With optPBE-vdW, we obtain for O3Sr (Aea2, #41) (at 10 GPa) a V/N of 13.0 Å³ per atom. With LMBJ, we obtain for KBaBiWO6 (F-43m) a calculated lowest direct band-gap energy E_dir of 2.997 eV. Calculations on 3R-S2W (+2.4% uniaxial strain along [1-100]) with GFN1-xTB (tight binding) (remark: doubtful: it relaxed to a cell whose proportions differ from the given one's by over 8%) yield an E_strained − E_unstrained of 5.653 meV atom⁻¹ and a σ (uniaxial, tension positive) of 4.347 GPa. With PET-OMAD-S (machine-learned potential), we obtain for Pt2CoAl3 (P4/mmm) (+0.75% uniaxial strain along [110]) (remark: without LO-TO splitting) a top zone-centre optical mode of 345 cm^-1. Calculations on Ba2Zn2Sb2O (P63/mmc) with HSE06 yield a calculated lowest direct band-gap energy E_dir of 1.347 eV. Calculations on ScSnZr (I4mm, #107) with AM05 yield a formation energy per atom of -0.44 eV per atom. Calculations on ordered Mg0.5Hg0.25Zn0.25Se0.25Te0.75 (Cm, #8) with PET-OMat-S (machine-learned potential) yield a V/N of 32.1 Å³ per atom. With optPBE-vdW, we obtain for B1 NZr (+6.75% shear strain between [001] and [110]) (remark: without LO-TO splitting) a top zone-centre optical mode of 479 cm^-1. With PET-OMAD-S (machine-learned potential), we obtain for Fe3La2Si6Y (C2/m, #12) (+1.12% shear strain between [100] and [010]) (remark: without LO-TO splitting) a top zone-centre optical mode of 392 cm^-1. Calculations on ordered PtI0.75Br1.25 (P1, #1) with r²SCAN yield a crystal density of 6.888 g cm⁻³, a mean nearest-neighbor separation of 2.490 angstrom, a lattice parameter a of 6.450 angstrom, a unit-cell edge length b of 6.786 angstrom, a c-axis length of 8.796 angstrom and an average distance between I and its 2 nearest neighbours of 2.602 angstrom. Calculations on Ca2InPd2 (Immm, #71) with PBEsol yield a polycrystalline longitudinal sound velocity of 4.127 km s⁻¹, an isotropic aggregate V_S of 2.099 km s⁻¹ and an elastic Debye temperature θ_D of 248.7 K. Calculations on H6K2Zr (P-62m, #189) with LDA yield a relative permittivity ε_r (electronic contribution, averaged over directions) of 3.967, a zero-frequency electronic refractive index (directional average) of 1.992 and a birefringence n_∥ − n_⊥ relative to the optic axis of 0.215. With HISS, we obtain for Be4MgSe4Te (Imm2, #44) a V/N of 19.7 Å³ per atom. With r²SCAN, we obtain for chalcopyrite MgSiP2 (I-42d) a V/N of 20.8 Å³ per atom. In the lab, MgSiP2 (I-42d) shows a volume of 20.65 Å³/atom (diffraction). Calculations on Ir3Rh3V2 (P-6m2, #187) with HSE06 yield a calculated electronic band gap of 0.00 eV. Calculations on GeS5Sr4 (I4, #79) with HSE06 yield a calculated electronic band gap of 3.20 eV.